Computed values

In the lab, KF (Fm-3m) shows a zone-centre TO phonon of 191 cm⁻¹ (300 K, absorption spectra). According to revTPSS, rock salt KF has an ω_TO(Γ) of 166 cm⁻¹. When CaAl4O7 (C2/c) is measured, the volume is 12.32 Å³/atom (diffraction). According to r2SCAN+D4, grossite CaAl₄O₇ has a cell volume per atom of 12 Å³ per atom. When Bi4Ge3O12 (I-43d) is measured, the volume is 15.22 Å³/atom (diffraction). At the vdW-DF2 level, BGO (Bi₄Ge₃O₁₂) shows a cell volume per atom of 17 Å³ per atom. When LaS (Fm-3m) is measured, the volume is 25.08 Å³/atom (diffraction). At the PBEsol, at 300 K with vibrations, on the crystal relaxed again in that level, rock salt LaS (space group Fm3̄m, #225) shows a cell volume per atom of 25 Å³ per atom. When IrAs3 (Im-3) is measured, the bulk modulus is 150 GPa (skutterudite). According to DFT (LDA), IrAs3 (space group Im-3) has a bulk modulus B of 151 GPa. In experiments on BaS (Fm-3m), the bulk modulus is 55.1 GPa (diamond-anvil powder XRD). At the PET-OMAD, Reuss's bound at 300 K, on a structure that the potential relaxed and DFT didn't level, rock salt BaS shows a bulk modulus B of 42 GPa. In the lab, B6 La1 (Pm-3m) shows a bulk modulus of 164 GPa (CaB6 type). At the r2SCAN+rVV10 level, cubic B6 La1 (space group Pm3̄m, #221) shows a bulk modulus B of 183 GPa. Experimentally, B6 Ba1 (Pm-3m) has a volume of 11.11 Å³/atom (diffraction). According to SCAN, cubic B6 Ba1 (space group Pm3̄m, #221) has a cell volume per atom of 11 Å³ per atom. In experiments on B11 Ba4 F1 O20 (Cmc21), a = 18.811, b = 10.715, c = 8.603 Å (296 K, diffraction, on the paper's own axes). According to RPBE, orthorhombic B11 Ba4 F1 O20 (space group Cmc2₁, #36) (remark: it relaxed far from the starting structure) has a cell parameter a of 19.312 angstrom, a lattice constant b of 11.065 angstrom and a lattice parameter c of 8.865 angstrom. Measurements on S4 Tm2 Zn1 (Pnma) find a = 13.308, b = 7.769, c = 6.285 Å (diffraction, on the paper's own axes). At the DFT (LDA) level, orthorhombic S4 Tm2 Zn1 (space group Pnma, #62) shows a cell parameter a of 13.052 angstrom, a lattice constant b of 7.615 angstrom and a lattice parameter c of 6.135 angstrom. Experiment gives GeSe (Pnma) a band gap of 1.08 eV (powder, optical reflectance). According to G0W0@HSE06, orthorhombic GeSe (at the r2SCAN+rVV10 geometry) has a calculated band gap of 1.6 eV. According to B3LYP, vaesite (NiS₂) has a calculated minimum vertical gap between the valence and conduction bands of 2.52 eV. As measured, MgCO3 (R-3c) has a bulk modulus of 114 GPa (Voigt-Reuss-Hill average of ultrasonic constants). According to HSE06, Reuss's bound, as under hydrostatic pressure, calcite-type MgCO₃ has a bulk modulus B of 109 GPa. Experiment gives BiFeO3 (R3c) a bulk modulus of 100 GPa (powder, synchrotron XRD in a diamond anvil cell at room temperature). According to vdW-DF3-opt2, rhombohedral BiFeO3 (space group R3c) has a bulk modulus B of 114 GPa. As measured, OsB2 (Pmmn) has a volume of 9.14 Å³/atom (diffraction). According to optB86b-vdW, RuB2-type OsB₂ has a cell volume per atom of 9 Å³ per atom. According to B3LYP, cubic Cs2 I6 Sn1 (space group Fm3̄m, #225) (at the r2SCAN+rVV10 geometry) has a calculated band gap of 1.1 eV. As measured, SiI4 (Pa-3) has a = 11.9 Å (cubic, DI_1 type, single crystal). According to DFT-r2SCAN, SiI4 (space group Pa-3) has a cell parameter a of 12.291 angstrom. In experiments on Mg2Si (Fm-3m), the C44 is 46.4 GPa (300 K). According to vdW-DF2, cubic Mg₂Si has a single-crystal elastic constant C33 of 109 GPa, a single-crystal elastic constant C44 of 42.2 GPa and a single-crystal elastic constant C66 of 42.2 GPa. As measured, Mo3 O8 Zn2 (P63mc) has a = 5.775, c = 9.915 Å (hexagonal). At the r2SCAN0 level, hexagonal Mo3 O8 Zn2 (space group P6₃mc, #186) shows a cell parameter a of 5.720 angstrom and a lattice parameter c of 9.887 angstrom. According to r2SCANh, Reuss's bound, as under hydrostatic pressure, monoclinic Nb1 Se3 (space group P2₁/m, #11) has a bulk modulus B of 24 GPa. As measured, Ge1 Te4 Zr1 (Cmc21) has a volume of 29.04 Å³/atom (150 K, diffraction). According to OFR2, orthorhombic Ge1 Te4 Zr1 (space group Cmc2₁, #36) has a cell volume per atom of 30 Å³ per atom. Experiment gives Ni3S4 (Fd-3m) a formation enthalpy of -301.1 kJ/mol (298.15 K, assessed value in thermochemical tables). At the HSEsol level, spinel Ni₃S₄ shows a ΔE_f of -0.5 eV per atom. In the lab, HoNiSb (F-43m) shows a volume of 20.74 Å³/atom (diffraction). According to r2SCAN+D4, half-Heusler HoNiSb has a cell volume per atom of 21 Å³ per atom. At the BLYP level, monoclinic Na6 O1 S8 Si3 (space group P2₁/c, #14) shows a cell volume per atom of 24 Å³ per atom. Measurements on ZnGa2O4 (Fd-3m) find a static permittivity of 10.5 (microwave Hakki-Coleman resonator). According to PBE+D3, spinel ZnGa₂O₄ has a total (electronic + ionic) dielectric constant of 11. At the r2SCAN+rVV10 level, O'3-NaNiO2 (space group C2/m) shows a calculated minimum vertical gap between the valence and conduction bands of 0.60 eV. Experimentally, Al1 Li1 O6 Si2 (C2/c) has a = 9.466, b = 8.394, c = 5.22 Å (295 K, synchrotron powder XRD, on the paper's own axes). According to HSEsol, monoclinic Al1 Li1 O6 Si2 (space group C2/c, #15) has a cell parameter a of 9.444 angstrom, a lattice constant b of 8.335 angstrom, a lattice parameter c of 5.192 angstrom and a ∠(a, c) of 110.43 °. Measurements on Mg2Ge (Fm-3m) find a shear modulus of 46.8 GPa (Voigt average from measured stiffnesses), a C11 of 117.9 GPa and a C12 of 23 GPa (single crystal, 298 K, adiabatic). At the HSE06+D3 level, antifluorite Mg₂Ge shows a rigidity modulus μ of the isotropic aggregate of 53.4 GPa, a polycrystalline Young's modulus E of 124 GPa, an aggregate Poisson's ratio of 0.162, a single-crystal elastic constant C11 of 132 GPa, a single-crystal elastic constant C12 of 26.1 GPa and a single-crystal elastic constant C13 of 26.1 GPa. Experiment gives MoSe2 (P63/mmc) a refractive index of 4.22 and a size of the birefringence of 1.44 (layered, uniaxial, at 1550 nm, optically negative, spectroscopic ellipsometry). According to DFT-r2SCAN, 2H-MoSe₂ (remark: of the electrons alone, at long wavelengths) has a refractive index (RI) of 3.48 and a n_max − n_min of 1.56. Measurements on As1 Ce1 Rh1 (Pnma) find a bulk modulus of 70 GPa (250 K, synchrotron powder XRD in a diamond anvil cell to 2.5 GPa). According to vdW-DF3-opt2, Reuss's bound, as under hydrostatic pressure, orthorhombic As1 Ce1 Rh1 (space group Pnma, #62) has a bulk modulus B of 90 GPa. In the lab, Cr3B4 (Immm) shows a volume of 8.20 Å³/atom (diffraction). At the vdW-DF2 level, Cr3B4 (space group Immm) shows a cell volume per atom of 8 Å³ per atom. As measured, V3Ir (Pm-3n) has a volume of 13.70 Å³/atom (diffraction). According to vdW-DF2, A15 V3Ir (space group Pm-3n) has a cell volume per atom of 14 Å³ per atom.